Computed values

PBE run on 4H-SiC [P63mc], +3% uniaxial strain along [0001] (remark: without LO-TO splitting) finished: top zone-centre optical mode = 849 cm-1; vs experiment: unstrained SiC (3-layer polytype, F-43m): highest zone-centre phonon = 795 cm⁻¹ (Raman)
PET-OMat-S (machine-learned potential) run on beta-CuGaO2, -1.5% (100) biaxial strain, out-of-plane dimension fixed (remark: without LO-TO splitting) finished: top zone-centre optical mode = 667 cm-1; vs experiment: unstrained CuGaO2 (rhombohedral delafossite, R-3m): highest zone-centre phonon = 729 cm⁻¹ (Raman spectroscopy)
PET-OMat-S (machine-learned potential) run on CoO4P [P3121] (remark: without LO-TO splitting) finished: top zone-centre optical mode = 1068 cm-1
r²SCAN run on CuRb5Se3 [P-62m], +1% isotropic strain within the (11-20) plane (remark: without LO-TO splitting) finished: top zone-centre optical mode = 176 cm-1
SCAN run on BeO [F-43m] (remark: without LO-TO splitting) finished: top zone-centre optical mode = 719 cm-1; vs experiment: BeO (bromellite, P63mc): highest zone-centre phonon = 1097 cm⁻¹ (Raman)
MACE-MPA-0 (machine-learned potential) run on Se4SiSn [F-43m] (remark: without LO-TO splitting) finished: top zone-centre optical mode = 310 cm-1
PET-OMat-S (machine-learned potential) run on InK2Tl [F-43m] (remark: without LO-TO splitting) finished: top zone-centre optical mode = 120 cm-1
vdW-DF2 run on luzonite-type Ga3InN4 (remark: without LO-TO splitting) finished: top zone-centre optical mode = 582 cm-1
PBEsol run on SSeZn2 [R3m] (remark: without LO-TO splitting) finished: top zone-centre optical mode = 301 cm-1
PBEsol run on cubic CdF3K (remark: without LO-TO splitting) finished: top zone-centre optical mode = 437 cm-1
r²SCAN run on InN3ScY [I4mm], +2% (100) biaxial strain, out-of-plane dimension fixed (remark: without LO-TO splitting) finished: top zone-centre optical mode = 566 cm-1
PBEsol run on HfO4Zr [P-4m2], uniaxial strain ∥ [001]: +1.2% (remark: without LO-TO splitting) finished: top zone-centre optical mode = 658 cm-1
GFN1-xTB (tight binding) run on CuAu-ordered AsGa2P (remark: without LO-TO splitting) finished: top zone-centre optical mode = 296 cm-1
AM05 run on BaPbPI [Pmm2], on the lattice of BaPbAsI (remark: without LO-TO splitting) finished: top zone-centre optical mode = 240 cm-1
GFN1-xTB (tight binding) run on AsIn2P [P-4m2], +6.75% shear, axes [001] and [100] (remark: without LO-TO splitting) finished: top zone-centre optical mode = 333 cm-1
r²SCAN run on Ge3N16Si9 [P1], -1.5% isotropic strain within the (100) plane (remark: without LO-TO splitting) finished: top zone-centre optical mode = 1060 cm-1
PET-OMAD-S (machine-learned potential) run on O6SW [P4/mmm] (remark: without LO-TO splitting) finished: top zone-centre optical mode = 818 cm-1
PET-OMat-S (machine-learned potential) run on Al2NiRu [P4/mmm] (remark: without LO-TO splitting) finished: top zone-centre optical mode = 379 cm-1
PBE run on BrClK2 [R-3m] (remark: without LO-TO splitting) finished: top zone-centre optical mode = 142 cm-1
MACE-MPA-0 (machine-learned potential) run on O9Sn2Sr3Zr [Cmmm] (remark: without LO-TO splitting) finished: top zone-centre optical mode = 756 cm-1
PBEsol run on Hf2Li [I4/mmm], on the lattice of Hf2Ag (remark: without LO-TO splitting) finished: top zone-centre optical mode = 388 cm-1
MACE-MPA-0 (machine-learned potential) run on BaIn2SbP [P63mc] (remark: without LO-TO splitting) finished: top zone-centre optical mode = 197 cm-1
PBEsol run on Al2NP [R3m], -3% biaxial strain in the (0001) plane (remark: without LO-TO splitting) finished: top zone-centre optical mode = 642 cm-1
PBEsol run on GaAlNP [P3m1], -1.2% uniaxial strain along [11-20] (remark: without LO-TO splitting) finished: top zone-centre optical mode = 665 cm-1